DFT results

PBEsol predicts that GaB12C2 (space group #166) (-1.2% uniaxial strain along [0001]) has a theoretical band gap of 0.0 eV.
optB88-vdW gives Pt2SSeTe2 (space group #6) (+2% biaxial strain in the (001) plane) a theoretical band gap of 0.0 eV.
PBE gives VMnAg5 intermetallic (space group #8) (remark: not the ground state) a theoretical band gap of 0.0 eV.
GFN1-xTB (tight binding) predicts that a two-dimensional crystal of silver(I) bromide has a theoretical band gap of 2.6 eV.
PBE gives the tantalum palladium sulfide Ta2PdS6 (space group #12) (-1.5% uniaxial strain along [010]) a theoretical band gap of 0.0 eV. When Ta2PdS6 (C2/m) is measured, the band gap is 0.82 eV (nanostructure, 3 layers).
PBEsol+D3(BJ) predicts that Ga5AlN5P (space group #156) (at 8 GPa) has a theoretical band gap of 0.0 eV.
LDA predicts that the cesium sodium scandium fluoride Cs2NaScF6 (space group #225) has a theoretical band gap of 7.0 eV.
GLLB-SC predicts that iron diboride (space group #62) (-1% biaxial strain in the (010) plane) has a theoretical band gap of 0.7 eV.
rSCAN predicts that the hafnium tin oxide HfSnO4 (space group #65) (+1% uniaxial strain along [010]) has a theoretical band gap of 3.0 eV.
PBE gives Si2GeSn (space group P3m1) (-2.25% uniaxial strain along [1-100], other dimensions held) a theoretical band gap of 0.0 eV.
HSE06@PBE gives ordered Mg0.75Zn0.25O (space group #187) a theoretical band gap of 4.2 eV.
WC gives Mg2GeSiO6 (space group #9) (+1.2% biaxial strain in the (010) plane) a theoretical band gap of 3.2 eV.
TPSS gives 2H-copper gallium oxide a theoretical band gap of 1.0 eV. Experiment gives CuGaO2 (phase not stated) an optical gap of 3.6 eV (direct absorption edge, at F and L points).
rev-vdW-DF2 predicts that ordered SnS0.5Se0.5 (space group #31) has a theoretical band gap of 0.6 eV.
PBE gives WMoS3Se (space group #156) (-0.75% biaxial strain in the (0001) plane) a theoretical band gap of 0.7 eV.
HSE06 gives the scandium gallium aluminum nitride ScGa2Al2N5 (space group #8) a theoretical band gap of 3.4 eV.